Simulation summary

| crystal | space group | system | functional | remark | result | measured |
|---|---|---|---|---|---|---|
| Sn2Fe3 | R-3m, rhombohedral | - | DFT (PBEsol) | - | magnetic moment 1.2 μB per atom | net moment = 1.18 μB/atom (roughly, at 5 K) |
| HgSbAs | P3m1, trigonal | - | r2SCAN meta-GGA | - | B_0 15 GPa | - |
| AsGaO3 | P4mm, tetragonal | - | HSE06+D3 | - | mass density 5.554 g/cm^3; average distance from each atom to its closest neighbor 1.894 angstrom; cell parameter a 3.483 angstrom; c 4.748 angstrom; average As-site bond length (4 nearest neighbors) 2.058 angstrom | - |
| Al2GaInSb4 | P222, orthorhombic | - | PET-MAD-S 1.6 (machine-learned potential) | - | average volume per atom 24 Å³ per atom | - |
| AlMg2SbN4 | Pmn21, orthorhombic | - | SevenNet-l3i5+D3(BJ) (machine-learned potential) | - | E_form -0.8 eV per atom | - |
| CrLaCl2F4 | I4/mmm, tetragonal | FM | r2SCAN meta-GGA | - | max. atomic spin moment m_s 2.539 μ_B | - |
| Ge10SSeTe8 | C2/m, monoclinic | - | DFT (PBEsol) | - | computed energy band gap 0.0 eV | - |
| CsCl-type RuV | - | under an applied pressure of 8 GPa | DFT (PBEsol) | - | density of electronic states g(E) within roughly 0.2 eV on either side of the Fermi level 1.529 states/eV per atom; average v_F 3.245 10⁵ m/s | - |
| B19 IrMo | - | - | MS0 | - | average volume per atom 14 Å³ per atom | volume = 14.64 Å³/atom (diffraction) |
| Pb4O2TeSe | Amm2, orthorhombic | - | DFT (PBEsol) | - | average volume per atom 25 Å³ per atom | - |
| Mn3Cr5Fe3Si5 | R3m | - | PET-OMat-S (machine-learned potential) | - | average volume per atom 11 Å³ per atom | - |
| Heusler Au2MnIn | - | keeping the MgMnAu2 lattice | PBEsol+DMFT | - | long-time d-shell moment in the paramagnet (maximum over sites) 3.669 μ_B; maximum equal-time d-shell moment 3.776 μ_B | - |
| Hg2PdHf | P4/mmm, tetragonal | - | AM05 | doubtful | average v_F 4.350 10⁵ m/s | - |
| NaSb3O4Br2 | Amm2 | - | r2SCAN meta-GGA | - | harmonic mean of the directional hole effective masses 1.016 m0 | - |
| InAuSb | I4mm, tetragonal | - | r2SCAN meta-GGA | - | mass density 10.28 g/cm^3; average distance from each atom to its closest neighbor 2.999 angstrom; cell parameter a 3.287 angstrom; c 12.97 angstrom; average Au-site bond length (12 nearest neighbors) 3.106 angstrom | - |
| Sc4AsTe4 | C2/m, monoclinic | - | DFT (PBEsol) | - | θ_D from the mean sound velocity 291.8 K | - |
| Pb4SSe2Te | F222, orthorhombic | - | DFT-LDA | - | reflectivity at 589 nm 62.45 %; index of refraction at 589 nm 5.968; index of refraction at 193 nm 1.274; optical constant k at λ = 193 nm 1.405 | - |
| hexagonal ZnTe | P63mc, hexagonal | uniaxial [11-20] strain of -2% | HSE06 hybrid DFT | - | mean transverse strain ε_trans 0.524 % | - |
| Ba2Pd6GaAs | R-3m | -1.5% uniaxial strain along [0001] | r2SCAN+rVV10 | doubtful: the average over energy may be far from the value at the Fermi level itself, and can even change the other way | density of electronic states g(E) within roughly 0.2 eV on either side of the Fermi level 0.280 states/eV per atom | - |
| Hg3Sn2Se2Te3 | C2/m, monoclinic | - | DFT-LDA | doubtful: it includes the strain energy of another functional's geometry | E_form -0.2 eV per atom | - |
| LaNiO2 | P4/mmm | at 5 GPa | vdW-DF-cx | - | density of electronic states g(E) within roughly 0.2 eV on either side of the Fermi level 0.316 states/eV per atom; average v_F 4.738 10⁵ m/s; max. atomic spin moment m_s 0.000 μ_B | - |
| TaLa3Se7 | Cmcm, orthorhombic | - | DFT (PBEsol) | - | harmonic mean of the directional hole effective masses 0.227 m0 | - |
| Cs2NaP | P63/mmc | - | SevenNet-0 (machine-learned potential) | - | Hill-averaged shear modulus G_H 7.18 GPa; Hill-averaged Young's modulus 18.81 GPa; elastic modulus C11 22.35 GPa; elastic modulus C12 11.68 GPa; elastic modulus C13 13.33 GPa; elastic modulus C33 29.45 GPa | - |
| Au3Cu2Sb | Cmmm, orthorhombic | - | r2SCAN meta-GGA | - | average volume per atom 17 Å³ per atom | - |